{"formula": "NaMoO2(AsO4)", "sg": "Pca2_1, orthorhombic", "xc": "r2SCAN meta-GGA", "theoretical density [g/cm3]": 3.85, "ΔE vs. competing phases [meV per atom]": -13, "cohesive energy [eV atom⁻¹]": 4.80}
{"formula": "Ti2Ge2SbTe", "sg": "P4mm, tetragonal", "xc": "DFT (PBEsol)", "line resistivity at 8 nm linewidth and 300 K (square cross-section) [uOhm cm]": 50.0}
{"formula": "Y3Os", "sg": "Pnma", "xc": "r2SCAN meta-GGA", "net magnetic moment μ [μ_B/atom]": 0.00}
{"formula": "Pb3In2Se6", "sg": "C2/m, monoclinic", "xc": "r2SCAN meta-GGA", "net magnetic moment μ [μ_B/atom]": 0.00}
{"formula": "Nb2CN", "sg": "Pmmn, orthorhombic", "xc": "r2SCAN meta-GGA", "net magnetic moment μ [μ_B/atom]": 0.00}
{"formula": "PbPtSe", "sg": "P2_13, cubic", "xc": "r2SCAN meta-GGA", "net magnetic moment μ [μ_B/atom]": 0.00}
{"formula": "bismuth sulfobromide", "sg": "Pnma, orthorhombic", "xc": "r²SCAN+rVV10", "cell volume per atom [A^3/atom]": 29.1, "measured": "volume 26.00 Å³/atom (diffraction)"}
{"formula": "KCON", "sg": "R-3c, rhombohedral", "xc": "r2SCAN meta-GGA", "cell volume per atom [A^3/atom]": 14.2}
{"formula": "Pd3CdPbS2", "sg": "R-3m", "xc": "r2SCAN meta-GGA", "net magnetic moment μ [μ_B/atom]": 0.00}
{"formula": "NaRhTe2", "sg": "R-3m, rhombohedral", "xc": "r²SCAN+rVV10", "remark": "without LO-TO splitting", "highest Γ-point phonon frequency [cm⁻¹]": 202}
{"formula": "CaThAs2", "sg": "R-3m, rhombohedral", "xc": "r²SCAN+rVV10", "cell volume per atom [A^3/atom]": 27.2}
{"formula": "Pd2Al", "sg": "Pnma, orthorhombic", "xc": "a learned potential, at 300 K with vibrations, on a structure that the potential relaxed and DFT didn't", "volume at 300 K from a machine-learned potential including vibrational effects [A^3/atom]": 14.22}
{"formula": "Y4As3Se", "sg": "Pm-3m, cubic", "xc": "r2SCAN meta-GGA", "phonon-limited resistivity at 300 K along the most conductive direction (r2SCAN) [uOhm cm]": 20.17, "ratio of the largest to the smallest principal resistivity calculated with r2SCAN": 1, "ρph(77 K) from Ziman's formula with r2SCAN [uOhm cm]": 2.78, "phonon-limited temperature coefficient of resistivity α (r2SCAN, 300 K) [% per K]": 0.37, "electron transport lifetime τtr at 300 K (Drude model, r2SCAN) [fs]": 17.6, "plasma energy ħω_p (r2SCAN) [eV]": 3.71}
{"formula": "Ba3SiS", "sg": "Pm-3m, cubic", "xc": "r2SCAN meta-GGA", "cell volume per atom [A^3/atom]": 41.9}
{"formula": "PbZrS3", "sg": "Pnma, orthorhombic", "xc": "r2SCAN meta-GGA", "relative coherence contribution to the lattice thermal conductivity at 300 K (r2SCAN) [%]": 13, "lattice thermal conductivity anisotropy ratio κ_max/κ_min at 300 K (BTE, r2SCAN)": 5.00, "r2SCAN BTE phonon thermal conductivity κph in the direction of poorest heat conduction at 300 K [W/m-K]": 0.53, "mode-averaged phonon linewidth normalized by frequency at 300 K with the r2SCAN meta-GGA [%]": 4.7, "highest principal lattice thermal conductivity (LTC) at 300 K from an r2SCAN phonon BTE calculation [W/m-K]": 2.65, "phonon mean free path at which the normalized cumulative κL reaches 0.5 (BTE with r2SCAN, T = 300 K) [nm]": 9.9}
{"formula": "Sc2IrPd", "sg": "Fm-3m, cubic", "xc": "r2SCAN meta-GGA", "net magnetic moment μ [μ_B/atom]": 0.00}
{"formula": "BaCdSb2", "sg": "I4/mmm", "xc": "r²SCAN with spin-orbit coupling", "signed inversion gap at the r2SCAN level (positive if normal, negative if inverted) [eV]": 0.35}
{"formula": "beta-arsenic tritelluride", "xc": "r²SCAN+D4", "cell volume per atom [A^3/atom]": 28.5, "measured": "As2Te3 (C2/m): volume 28.45 Å³/atom (diffraction)"}
{"formula": "LuRhPt4", "sg": "P-6m2, hexagonal", "xc": "a learned potential, which relaxed it where DFT didn't", "volume after relaxation with a machine-learning potential only [A^3/atom]": 17.20, "formation energy (MLIP relaxation, no DFT) [eV atom⁻¹]": -0.525, "energy above hull (E_hull) from relaxation with only a machine learning interatomic potential [meV per atom]": 198}
{"formula": "K4Hf3Se14", "sg": "C2/c, monoclinic", "xc": "r²SCAN+rVV10", "dn_avg/dP [10⁻³ per GPa]": 77.55, "maximum stress-optic coefficient [per TPa]": 82.5, "maximum acousto-optic figure of merit M2 for longitudinal waves [10⁻¹⁵ s³/kg]": 253.98, "largest Brillouin scattering figure of merit n⁷p²/ρv [10⁻⁹ m² s/kg]": 2684.3}
{"formula": "NiHfS2", "sg": "R3m, rhombohedral", "xc": "r²SCAN+rVV10", "theoretical density [g/cm3]": 7.30, "cohesive energy [eV atom⁻¹]": 5.64, "electronic density of states at the Fermi level N(EF) [per eV per atom]": 0.437}
{"formula": "CsCaTaO4", "sg": "R-3", "xc": "r2SCAN meta-GGA", "ΔEf [eV atom⁻¹]": -2.97}
{"formula": "CaAl2Te4", "sg": "P4/nbm, tetragonal", "xc": "perturbation theory for the dielectric response (r²SCAN)", "high-frequency dielectric constant ε∞ used in the polaron model": 7.14}
{"formula": "cubic perovskite SrNbO3", "sg": "Pm-3m, cubic", "xc": "r2SCAN meta-GGA", "cell volume per atom [A^3/atom]": 13.2, "measured": "SrNbO3 (Pnma): volume 13.07 Å³/atom (diffraction)"}